Calculated properties

In experiments on InTaO4 (P2/c), the volume is 11.98 Å³/atom (diffraction).
Q: What does MACE-MPA-0 (machine-learned potential) give for indium orthotantalate (#65)?
A: The average volume per atom is 12.9 Å3/atom.

Task: estimate the LDA result for MgCoO2 (Pmmm) (-1% biaxial strain in the (100) plane).
Answer: average volume per atom 8.7 Å3/atom

Task: estimate the PBE result for CoIr$_6$Fe (#123) (remark: not the ground state; doubtful).
Answer: near-Fermi-level density of states (DOS, window half-width ≈ 0.2 eV) 1.203 states/eV per atom, spin polarisation of the electronic states near the Fermi level 5.87 % and highest spin moment of any atom 2.461 μB

Q: What does PET-OMat-S (machine-learned potential) give for HfSiC$_2$ (#160) (remark: without LO-TO splitting)?
A: The highest-frequency Γ mode without LO–TO splitting is 763 cm⁻¹.

Q: What does MACE-MPA-0 (machine-learned potential) give for CuRh2Se4 (Fd-3m) (+1.6% biaxial strain in the (001) plane)?
A: The strain energy E$_s$ is 3.902 meV per atom and the average in-plane stress (tensile positive) is 1.892 GPa.

Q: What does MACE-MPA-0 (machine-learned potential) give for hexagonal nickel monotelluride (-0.5% biaxial strain in the (0001) plane)?
A: The strain energy E$_s$ is 0.491 meV per atom and the average in-plane stress (tensile positive) is -0.841 GPa.

Q: What does PW91 give for InAg (#156)?
A: The near-Fermi-level density of states (DOS, window half-width ≈ 0.2 eV) is 0.341 states/eV per atom and the average Fermi velocity is 10.14 10⁵ m/s.

Q: What does PBEsol give for monoclinic TaBiBa$_2$O$_6$ (+0.5% biaxial strain in the (001) plane)?
A: The lattice parameter a is 10.45 Å, the lattice parameter b is 6.039 Å, the c is 6.080 Å, the ρ is 8.087 g/cc, the mean distance to the closest neighbouring atom is 2.160 Å and the shortest bond length from Bi to its first coordination sphere is 2.342 Å.